Simulation summary

## GaBAsSb (R3m), +0.8% biaxial strain in the (0001) plane
MACE-MPA-0 (machine-learned potential) results
energy relative to the unstrained cell: 1.237 meV/atom
mean in-plane stress, positive in tension: 1.161 GPa

## β-Sn (I41/amd), at 4 GPa
PBEsol results
resistivity from phonons at 300 K (in the basal plane): 6.476 μΩ cm
resistivity from phonons at 300 K (along c): 9.921 μΩ cm
electron-phonon coupling constant λ: 0.622
electrons' mean free path at 300 K: 12.07 nm
experiment: Sn (I41/amd) at ambient pressure: electron–phonon coupling constant = 0.72 (tunnelling); Sn (tetragonal, I41/amd) at ambient pressure: resistivity = 9.9 μΩ cm (single crystal, in the basal plane, 293 K), resistivity = 13.3 μΩ cm (along c, 298 K)

## cubic Na3Sb (Fm-3m)
LDA results
bulk modulus: 26 GPa

## fcc vanadium dihydride
PET-OMAD-S (machine-learned potential) results
remark: without LO-TO splitting
highest zone-center phonon: 1391 cm⁻¹

## boron nitride (BN) (Fmm2), pressurized to 1 GPa
GFN1-xTB (tight binding) results
theoretical smallest direct gap: 3.798 eV
experiment: BN (hexagonal (layered), P63/mmc): smallest direct gap = 6.42 eV (film, 300 K, photocurrent excitation spectroscopy)

## zincblende boron arsenide, pressurized to 12 GPa
PBE results
Poisson's ratio (Hill average): 0.191
longitudinal speed of sound in a polycrystal: 8.146 km/s
transverse speed of sound in a polycrystal: 5.033 km/s
elastic Debye temperature: 704.2 K
experiment: BAs (cubic, F-43m) at ambient pressure: Poisson's ratio = 0.22; BAs (zincblende, F-43m) at ambient pressure: Debye temperature = 800 K

## Al<sub>4</sub>Cu (I4/mmm)
PBE+rVV10L results
theoretical band gap: 0.00 eV

## InBN<sub>2</sub> (P-4m2)
GW (G0W0@PBE) results
theoretical band gap: 1.63 eV